Simulation summary

At the GGA-PBE level, F3NaZn in Pnma, orthorhombic shows an electron effective mass of 0.50 m₀.
According to EAM (force field), MoTaW2 in C2/c, monoclinic has a polycrystalline transverse sound velocity of 2.731 km/s and a Debye temperature (elastic) of 358.5 K.
At the GGA-PBE level, CoMgO2 in Cm, monoclinic (-0.5% biaxial strain in the (100) plane) shows a net magnetization of 0.00 μB per atom.
At the GGA-PBEsol level, GdYTe2 in P-6m2 (+2.4% biaxial strain in the (11-20) plane) (remark: doubtful) shows a near-Fermi-level density of states (DOS, window half-width ≈ 0.2 eV) of 1.168 states/eV per atom and a spin polarization P close to the Fermi level of -42.09 %.
According to LDA, 3R-CuInO2 (+1% biaxial strain in the (10-10) plane) (remark: without LO-TO splitting) has an ω_max(Γ) of 661 cm⁻¹. As measured, unstrained CuInO2 (3-layer polytype, R-3m) has a highest zone-centre phonon of 678 cm⁻¹ (powder, Raman).
At the rev-vdW-DF2 level, C2Ge2Si3Ta in P3m1, trigonal (at 6 GPa) shows a near-Fermi-level density of states (DOS, window half-width ≈ 0.2 eV) of 0.438 states/eV per atom.
According to r2SCAN+rVV10, CuZnO2 in P4mm has a formation enthalpy of -0.90 eV atom⁻¹.
At the rev-vdW-DF2 level, Ge8S3Se4Te in Pm, monoclinic (+3% shear strain between [001] and [010]) shows an average distance from each atom to its closest neighbor of 2.532 angstrom, a d_min(Ge–first shell) of 2.437 angstrom and a distance from Ge to its farthest first-shell neighbor of 2.809 angstrom.